{"compound": "CH2ClF", "space_group": "P2_1, monoclinic", "method": "r²SCAN+D3(BJ)", "remark": "doubtful: two programs disagree under rVV10", "atomic volume [A^3/atom]": 13.0, "experimental value": "volume = 13.39 Å³/atom (30 K, diffraction)"}
{"compound": "AgPt5", "space_group": "C2/m", "method": "MS-B86bl", "calculated Eg [eV]": 0.00}
{"compound": "SbS2", "space_group": "C2/m, monoclinic", "method": "rev-vdW-DF2", "atomic volume [A^3/atom]": 25.5}
{"compound": "Cd7Sn", "space_group": "Fm-3m, cubic", "method": "HSE12", "remark": "without LO-TO splitting", "highest Γ-point phonon frequency [1/cm]": 127}
{"compound": "ZrIr2Co", "space_group": "C2/m, monoclinic", "method": "HISS", "DOS within ~0.4 eV of EF [states/eV per atom]": 0.451}
{"compound": "BaCaSn", "space_group": "Pnma, orthorhombic", "method": "CAM-B3LYP+SOC", "atomic volume [A^3/atom]": 38.3}
{"compound": "Ru2FePd5", "space_group": "I4/mmm, tetragonal", "method": "WC", "remark": "not the ground state", "DOS within ~0.2 eV of EF [states/eV per atom]": 1.305, "spin polarization ratio near the Fermi energy [%]": -4.61, "highest spin moment of any atom [μ_B]": 3.246}
{"compound": "BeCdZn4S2TeSe3", "space_group": "P1, triclinic", "method": "DFT-PBEsol", "formation enthalpy [eV atom⁻¹]": -0.65}
{"compound": "ordered Hg0.25Zn0.75Se", "space_group": "P-43m, cubic", "system": "with the lattice vectors of HgZn3S4", "method": "DFT-HSE06", "lowest zone-center optical phonon frequency (negative if imaginary) [1/cm]": 11.37}
{"compound": "TeO3", "space_group": "R-3c", "system": "-1.2% biaxial strain in the (0001) plane", "method": "DFT-PBEsol", "atomic volume [A^3/atom]": 11.6, "experimental value": "unstrained TeO3 (R-3c): volume = 11.27 Å³/atom (diffraction)"}
{"compound": "VHgBr4", "space_group": "C2/m, monoclinic", "method": "rVV10", "remark": "not the ground state", "incompressibility [GPa]": 24}
{"compound": "K2PbSnAs2", "space_group": "P3m1, trigonal", "method": "HSE12s", "calculated smallest valence-to-conduction band gap at the same k-point [eV]": 0.687}
{"compound": "Fr2MoOBr5", "space_group": "I4mm, tetragonal", "method": "HISS", "effective mass of electrons [m0]": 1.70}
{"compound": "TiTe2", "space_group": "I4/mmm, tetragonal", "method": "r²SCAN+rVV10", "total magnetic moment per atom [Bohr magnetons per atom]": 0.47}
{"compound": "TiZr2MoN4", "space_group": "P3m1, trigonal", "method": "DFT-r2SCAN", "total magnetic moment per atom [Bohr magnetons per atom]": 0.19}
{"compound": "Ba4SrAu2S7O", "space_group": "Cm, monoclinic", "system": "-1.5% (100) biaxial strain", "method": "DFT-PBEsol", "strain energy per atom [meV/atom]": 2.176, "direction-averaged in-plane stress σip (positive for tension) [GPa]": -0.940}